1. ZrVMoSi₆ (P2), +1.6% biaxial strain in the (001) plane, other dimensions held: RPBE DOS near E_F (about ±0.2 eV) 0.380 states/eV per atom
2. rutile WO₂ (P4₂/mnm): GGA-PBEsol elastic constant C33 535.0 GPa, elastic constant C44 153.9 GPa, Poisson's ratio from the Hill-averaged bulk and shear moduli 0.287
3. Ti₅SiN₈ (I-4): GFN1-xTB (tight binding) lowest zone-centre optic mode frequency (negative when imaginary) 63.33 1/cm
4. Sr₂PbGeO₆ (Fm-3m): SevenNet-l3i5 (machine-learned potential) G_H 66.97 GPa, E_VRH 171.1 GPa, elastic constant C11 236.3 GPa, elastic constant C12 74.44 GPa, elastic constant C44 58.99 GPa, Poisson's ratio from the Hill-averaged bulk and shear moduli 0.278
5. Li₈CrO₆ (P6₃cm): PBE+U largest on-site spin moment 1.960 μB
6. Ti₂MoS₄Se₂, two-dimensional crystal, on the lattice of W2MoS4Se2: GGA-PBE DOS near E_F (about ±0.2 eV) 0.558 states/eV per atom
7. RbInSiO₄ (P6₃): GGA-PBE electron effective mass m* 0.47 m₀
8. CdScInO₄ (R3m): GGA-PBE (remark: doubtful) hole effective mass (harmonic mean over directions) 2.378 m₀
9. antifluorite Li₂S: GW (G0W0 from PBEsol) calculated band gap 5.04 eV
10. TiRuO₄ (P2₁/c), +2% biaxial strain in the (010) plane: GGA-PBE length of lattice vector a 4.999 angstrom, cell parameter along the b axis 4.792 angstrom, c-axis lattice parameter 5.021 angstrom, density 5.882 g cm⁻³, ⟨d_NN⟩ 1.987 angstrom, shortest bond length from O to its first coordination sphere 1.987 angstrom
11. BaTiSi3O9 (P-6c2), -0.5% biaxial strain in the (10-10) plane: GGA-PBEsol cell volume per atom 13.4 Å³/atom [experimental value: unstrained BaTiSi3O9 (P-6c2): volume 13.31 Å³/atom (diffraction)]
12. MoCrO5S (Pm), -1.5% biaxial strain in the (001) plane: HSEsol calculated E_g (direct) 2.189 eV
13. RhIrAl₂ (Fm-3m): r²SCAN DOS near E_F (about ±0.2 eV) 0.297 states/eV per atom, avg. Fermi velocity v_F 4.660 10⁵ m/s
14. ordered VSi₀.₅Ge₁.₅ (Amm2): PET-OMat-S (machine-learned potential) formation energy from the elements -0.15 eV/atom
15. quartz (SiO₂) (P3₂21), +1.2% biaxial strain in the (10-10) plane: GGA-PBE c-axis lattice parameter 5.584 angstrom, density 2.429 g cm⁻³, ⟨d_NN⟩ 1.637 angstrom, shortest bond length from Si to its first coordination sphere 1.636 angstrom, largest Si–ligand distance in the first coordination shell 1.639 angstrom [experimental value: unstrained SiO2 (alpha-quartz, P3121): a = 4.913, c = 5.405 Å (powder XRD); unstrained SiO2 (quartz, P3121): density 2.648 g/cm³ (single crystal, 298 K)]
16. WTaGeSi3 (P4mm): LDA+SOC (remark: doubtful: it includes the strain energy of another functional's geometry) formation energy from the elements -0.35 eV/atom
17. In₄TeSe₂S (P3m1): SevenNet-l3i5+D3(BJ) (machine-learned potential) cell volume per atom 30.5 Å³/atom
18. FeCoPdNi (Pmmm), -3% uniaxial strain along [100], other dimensions held: GGA-PBE DOS near E_F (about ±0.2 eV) 0.621 states/eV per atom, spin polarization around the Fermi energy -54.47 %, largest on-site spin moment 2.841 μB
19. ZrSnSe₄, two-dimensional crystal, +2% uniaxial strain in its plane, at right angles to a shortest lattice vector: PET-OMat-S (machine-learned potential) energy relative to the unstrained structure 2.354 meV atom⁻¹, uniaxial stress as force per unit width (positive for tension) 0.876 N/m
20. Cs₂PtAuO₆ (Fm-3m): SevenNet-l3i5 (machine-learned potential) elastic constant C11 2.78 GPa, elastic constant C12 90.29 GPa, elastic constant C44 40.21 GPa
21. GeSiO4 (C2), +3% biaxial strain in the (010) plane: rigid-ion Morse (force field) average in-plane stress (tensile positive) 2.437 GPa
22. Nb₃Al₅ (Pmmm), -1.5% biaxial strain in the (001) plane: GGA-PBEsol cell volume per atom 15.8 Å³/atom
23. In2Ga3P5 (R3m), at 2 GPa: GFN1-xTB (tight binding) (remark: without LO-TO splitting) highest optical phonon frequency at Γ 394 1/cm
24. W₂Mo (P-3m1), +3% biaxial strain in the (0001) plane, other dimensions held: GGA-PBE lowest zone-centre optic mode frequency (negative when imaginary) 142.3 1/cm